HSE06 gives L10 CoPt (P4/mmm) (remark: doubtful: the cell isn't fully relaxed) a N(E) within ~0.2 eV of EF of 0.591 states/eV per atom, a spin polarization ratio near the Fermi energy of -71.40 % and a maximum spin magnetic moment on a single atom of 2.381 Bohr magnetons. In experiments on it, the ordered moment is 1.7 μB (for Co, on a powder).
HISS predicts that orthorhombic TaTi3C4 (Cmmm, #65) has a N(E) within ~0.2 eV of EF of 0.141 states/eV per atom.
HISS gives tetragonal dibarium germanate (I4/mmm, #139) (uniaxial [001] strain of -1%) a calculated energy gap of 5.4 eV.
PET-MAD-S 1.6 (machine-learned potential) gives Li8SF6 (R-3) an E_f of -2.8 eV atom⁻¹.